Calculated properties

Calculations on triclinic Bi₁₆HfO₁₉(SO₃)₇ (space group P1) with DFT-HSE06 yield a net magnetic moment μ of 0.00 Bohr magnetons per atom.
Calculations on the (213̄0) facet of hexagonal MnAl₂Si (space group P6₃/mmc) with DFT-r2SCAN yield a surface energy of 1.48 J/m².
With DFT-r2SCAN, we obtain for orthorhombic Nd₃FeO₆ (space group Cmc2₁) a density ρ of 6.49 g cm⁻³ and an energy relative to competing phases of -1 meV/atom.
Calculations on the (121) facet of orthorhombic Mo₂NiB₂ (without spin polarization) with DFT-r2SCAN yield a vacuum work function of 4.55 eV.
Experimentally, HgTe (F-43m) has an ionisation energy of 5.5 eV (photoelectric threshold). With DFT-r2SCAN, we obtain for the (100) facet of coloradoite (HgTe) an ionization potential of 5.11 eV.
With DFT-r2SCAN, we obtain for the (010) facet of marcasite FeS₂ (without spin polarization) a surface energy of 1.39 J/m².
With DFT-r2SCAN, we obtain for tetragonal CuAlTe₂ (space group I4̄2d) a volume per atom of 27.4 Å³/atom.
With DFT-r2SCAN, we obtain for rhombohedral InAlO₂ (space group R3̄m) an elongation of the Wulff shape of 1, a Wulff shape flatness of 2.08, a percentage area of the main crystallographic form in the equilibrium habit of 38 %, a mean surface energy of the equilibrium morphology of 0.87 J/m², a ΔEf (5 nm particle) of -2.296 eV atom⁻¹ and a sphericity of the Wulff shape of 0.83.
With DFT-r2SCAN, we obtain for monoclinic YIrO₄ (space group P2₁/c) an elongation of the Wulff shape of 1.08, a Wulff shape flatness of 1.1, a percentage area of the main crystallographic form in the equilibrium habit of 22 %, a mean surface energy of the equilibrium morphology of 1.272 J/m², a ΔEf (5 nm particle) of -1.982 eV atom⁻¹ and a sphericity of the Wulff shape of 0.93.
With DFT-r2SCAN, we obtain for orthorhombic SrPdCu (space group Imma) an enthalpy of formation of -0.36 eV atom⁻¹.
Calculations on orthorhombic Mg₂Cd₃Se₅ (space group Cmc2₁) with r²SCAN+rVV10 yield a B0 of 52 GPa.
In the lab, Li2ZnGe (F-43m) shows a volume of 14.28 Å³/atom (diffraction). Calculations on Li2ZnGe (space group F-43m) with r²SCAN+rVV10 yield a volume per atom of 14.0 Å³/atom.
With the study of adsorption in HSE06+D4 (starting from r²SCAN's structures), we obtain for the (121) facet of orthorhombic Nb₂NiSi₂ (space group Immm) a HSE06+D4 adsorption energy of oxygen of -1.27 eV.
With r²SCAN+rVV10, we obtain for Ca2Pd2Al (space group C2/c) a net magnetic moment μ of 0.00 Bohr magnetons per atom.
Calculations on the (110) surface of YbNiH3 (space group Pm-3m) with the study of a molecule's splitting in DFT (r²SCAN, on a path from the gas that only a learned potential relaxed) (remark: on the YbNiH side of (110)) yield a kinetic barrier to dissociative adsorption of H₂ gas with the r2SCAN meta-GGA of 0 eV.
Calculations on the (0001) facet of hexagonal MoS₂ (space group P6₃/mmc) with band alignment (HSE06, as a correction to r²SCAN+rVV10) yield a HSE06 driving force for photocatalytic H₂ evolution at pH 7 of -0.22 eV, a VBM offset below the O₂/H₂O redox level at pH 7 (HSE06) of 0.22 eV and a limiting overpotential available for splitting neutral water on the most stable crystal face at the HSE06 level of -0.22 eV.